Al2Se3 in R3, Sb substituting for Se (site 2 of 4), 1 in 24 by RPBE -> net magnetic moment of the simulation cell (spin only) 0.997 Bohr magnetons, largest on-site spin moment 0.053 Bohr magnetons
TiNb2N3 in Cmcm, (010) surface, 7.6 Å film by r2SCAN+SOC (remark: doubtful: it includes the strain energy of another functional's geometry) -> specific surface energy 2.2 J/m^2
ordered W<sub>0.5</sub>Mo<sub>0.5</sub>S<sub>2</sub> in #8, atomically thin sheet, layer count 2 by r2SCAN+D3(BJ) (remark: doubtful) -> E<sub>vac</sub> − E<sub>VBM</sub> 5.5 eV
sanmartinite (zinc tungstate), (010) surface, slab thickness = 5.8 Å by vdW-DF-cx -> electron affinity χ 3.9 eV
Sn<sub>2</sub>SiGeO<sub>8</sub> in #47 by SevenNet-0+D3(BJ) (machine-learned potential) -> incompressibility 215 GPa
Co<sub>2</sub>Ni in #164 by PBEsol -> softest optical mode frequency at q = 0 (negative if unstable) 128.1 cm⁻¹
ordered W<sub>0.5</sub>Mo<sub>0.5</sub>O<sub>3</sub> in #6, atomically thin sheet, layer count 2 by r2SCAN+rVV10 -> calculated minimum vertical band gap 1.996 eV
Cd<sub>3</sub>Hg<sub>3</sub>S<sub>3</sub>Te<sub>2</sub>Se in #157 by r2SCAN -> ΔH<sub>mix</sub> relative to CdHgSSe (P3m1) and CdHgSTe (P3m1) -0.819 meV atom⁻¹
niobium disilicide in #151 by PBEsol -> DOS within ~0.4 eV of E<sub>F</sub> 0.327 states/eV per atom
CaAl<sub>2</sub>Ge<sub>2</sub> in #164 by PBE -> DOS within ~0.4 eV of E<sub>F</sub> 0.123 states/eV per atom
TiTaAl<sub>4</sub> in #38 by PBE -> DOS within ~0.2 eV of E<sub>F</sub> 0.426 states/eV per atom
In4TeSeS2 in Pm, atomically thin sheet, 1 layer by r2SCAN+D4 (remark: doubtful: it includes the strain energy of another functional's geometry) -> formation energy per atom -0.6 eV atom⁻¹
ordered Hf<sub>0.5</sub>Ti<sub>0.5</sub>O<sub>2</sub> in #18 by PBEsol -> calculated minimum vertical band gap 2.718 eV
ordered Ga<sub>0.5</sub>Al<sub>0.5</sub>N(100) surface in #31, slab thickness = 9.5 Å by PBEsol -> E<sub>vac</sub> − E<sub>VBM</sub> 5.9 eV
ordered GeS<sub>0.5</sub>Te<sub>0.5</sub>(010) surface in #8, slab thickness = 6.0 Å by PBE -> specific surface energy 0.3 J/m^2
CuPt-ordered In<sub>0.5</sub>Al<sub>0.5</sub>P in #160, magnesium-on-aluminum substitution, 1/7 substitution by mBJ -> calculated largest energy gap near the Fermi level 2.232 eV, calculated gap between the highest occupied and lowest unoccupied levels 0.000 eV [observed: In0.5Al0.5P (alloy, F-43m): smallest direct gap 2.69 eV (film, 5 K)]
HfZr5N6 in Pmmm, C substituting for N (site 4 of 4), 1 in 12 by PBEsol -> ΔE<sub>sub</sub> 1.8 eV
GaAl3Sb4 in R3m, (11-20) surface, 8.8 Å film by PET-MAD-S 1.6+D3(BJ) (machine-learned potential) -> specific surface energy 0.8 J/m^2
Bi2Sb2Se3Te3 in Cm, sheet, 2 layers by HSE06@PBE -> calculated VBM–CBM gap 0.7 eV
L10 NiZn(110) surface, slab thickness = 11.5 Å by LDA -> DOS within ~0.2 eV of E<sub>F</sub> 0.502 states/eV per atom
molybdenum diselenide, vanadium-on-molybdenum substitution in a sheet, 25% V substitution by PW91 (remark: doubtful: the moment doesn't fit the electron count, so bands are partly filled on this k-mesh) -> calculated largest energy gap near the Fermi level 1.209 eV, calculated gap between the highest occupied and lowest unoccupied levels 0.000 eV
Cd<sub>2</sub>P<sub>3</sub>I in #15 by PBEsol -> calculated minimum vertical band gap 1.455 eV [observed: Cd2P3I (Cc): band gap 1.83 eV]
HfSnO4 in Cmmm, (100) surface, 3.4 Å film by PBE -> specific surface energy 1.5 J/m^2
HfZr<sub>2</sub>N<sub>3</sub>(010) surface in #71, slab thickness = 6.8 Å by MACE-MPA-0 (machine-learned potential) -> specific surface energy 1.4 J/m^2
potassium aluminum molybdate(10-10) surface in #164, slab thickness = 4.9 Å by SevenNet-0 (machine-learned potential) -> specific surface energy 1.7 J/m^2
ordered Hf<sub>0.5</sub>Ti<sub>0.5</sub>Si<sub>2</sub> in #22 by MACE-MPA-0 (machine-learned potential) (remark: without LO-TO splitting) -> highest phonon wavenumber at q = 0 (without LO–TO splitting) 334 cm⁻¹
PtSeS, atomically thin sheet by GFN1-xTB (tight binding) -> maximum zone-centre phonon frequency ω<sub>max</sub> of the modelled cell 306.0 cm⁻¹
TiGeSi(110) surface in #22, slab thickness = 4.2 Å by LDA (remark: doubtful: it includes the strain energy of another functional's geometry) -> specific surface energy 2.0 J/m^2
CdHg4Te5 in R3m by PBEsol -> cell parameter a 4.615 Å, c lattice constant 56.41 Å, crystallographic density D<sub>x</sub> 7.433 g/cc, mean nearest-neighbour (NN) spacing 2.823 Å, minimum interatomic distance 2.818 Å
In<sub>2</sub>GaAs<sub>2</sub>Sb(11-20) surface in #156, slab thickness = 4.4 Å by LDA -> E<sub>vac</sub> − E<sub>VBM</sub> 5.2 eV
NiPt<sub>2</sub>Pd<sub>3</sub>Si<sub>3</sub> in #38 by PBEsol -> formation energy per atom -0.7 eV atom⁻¹
WGeSi(001) surface in #63, slab thickness = 11.5 Å by rSCAN -> E<sub>vac</sub> − E<sub>F</sub> 4.4 eV